Simulation summary

tetragonal Ti3Ge in I-4 by DFT (LDA) => bulk modulus 139 GPa
rhombohedral U2Al3Si in R-3m by DFT (r2SCAN) => spin polarisation of the current, negative for the minority spin 0.00 %, lowest plasma frequency of any direction 3.05 eV, highest plasma frequency of any direction 3.24 eV, resistivity times mean free path 21.3 10⁻¹⁶ Ω m², resistivity times mean free path, along the best axis 19.8 10⁻¹⁶ Ω m², resistivity times mean free path, along the worst axis 22.1 10⁻¹⁶ Ω m²
monoclinic Al2Ge2O7 in C2/c by DFT (r2SCAN) => shear modulus 67 GPa, Young's modulus 171 GPa
ε-Ag2V4O11 in C2/m by DFT (r2SCAN) => volume 12.0 Å³ per atom [experiment: volume = 12.13 Å³/atom (diffraction)]